Computed values

| Crystal | Space group | Case | Functional | Remark | Calculated band-gap energy [eV] | expt. |
|---|---|---|---|---|---|---|
| tetragonal triuranium silicide | I4/mcm | (100) biaxial strain, ε_∥ = +2.4%, ε_⊥ = 0 | HSE06 | - | 0.00 | unstrained U3Si (I4/mcm): band gap = 0 eV (metallic, no gap) |
| monoclinic NbW2AgAl5 | C2 | under biaxial strain of +1% in the (100) plane | PBEsol | doubtful: it relaxed to a cell whose proportions differ from the given one's by over 8% | 0.00 | - |
| NaCaLaBr6 | P3 | - | PBEsol | - | 3.35 | - |
| tetragonal YGe3 | I4/mmm | - | PBEsol | - | 0.00 | - |
| cubic CsRbLaRuO6 | F-43m | - | PBEsol+DMFT | - | 0.00 | - |
| rhombohedral ScSiSe3 | R-3 | - | r2SCANh | - | 2.10 | - |
| rhombohedral Ag3NbS3Se | R3m | - | mTASK | - | 2.15 | - |
| La2Pd2Ag | Cmmm | on the lattice of La2Ni2Ag | PBEsol | - | 0.00 | - |
| orthorhombic HfNi2Ru4Zn | Amm2 | under biaxial strain of -1.5% in the (001) plane | HSE06 | - | 0.00 | - |
| trigonal WPt4S7Se3 | P3m1 | - | TPSS | - | 0.00 | - |
| trigonal Na3Ag3Zn2NiO6 | P31m | - | MN15-L | - | 0.00 | - |
| tetragonal Ca3CuN2O | P4/mmm | [001] axis strained by +3%, remaining dimensions unchanged | HSE06 | - | 0.00 | - |
| rhombohedral Sb2S2Se | R-3m | - | HSE03 | - | 0.87 | Sb2S2Se (alloy, Pnma): band gap = 1.42 eV (film, optical transmission) |
| AgSn2Se3 | C2/m | C2/m order | r2SCAN | - | 0.00 | - |
| BiNi2GaO6 | R3 | - | PBEsol+SOC | - | 0.00 | - |
| orthorhombic TaVNi6 | Pmm2 | under biaxial strain of +3.6% in the (010) plane | BLYP | - | 0.00 | - |